Crystal; Symmetry; observed; Theory; Shear modulus [GPa]; Young's modulus [GPa]; Poisson ratio; Density [g/cm³]; Hydrostatic bulk modulus [GPa]; Universal anisotropy index
Ti3Ni2Si4; C2/m, #12; -; r2SCAN; 72.8; 190; 0.31; 5.09; 159; 1.2
BiPd2Se3; P-3m1, #164; -; r2SCAN; 19.7; 53.0; 0.35; 8.16; 57.5; 1.0
Pd5ZnS; P4/mmm, #123; -; r2SCAN; 50.7; 138; 0.36; 10; 163; 0.34
hexagonal Li2O2; P63/mmc; density = 2.363 g/cm³ (hexagonal), bulk modulus = 94.77 GPa (powder, synchrotron XRD in a diamond anvil cell to 57 GPa); r2SCAN; 57.3; 139; 0.21; 2.39; 81.0; 0.51
Ti2Ni9As; P4/mmm, #123; -; r2SCAN; 97.6; 253; 0.30; 8.54; 210; 0.29
Co3Ni5; Cmmm, #65; -; r2SCAN; 77.0; 207; 0.34; 9.19; 218; 7.7
Ag3In; I4/mmm; Ag3In (alloy, P63/mmc): Young's modulus = 82.3 GPa (303 K, nanoindentation); r2SCAN; 20.1; 56.2; 0.40; 9.92; 92.1; 5.5
ScPt3Ga3; R-3, #148; -; r2SCAN; 61.7; 163; 0.32; 12; 151; 0.09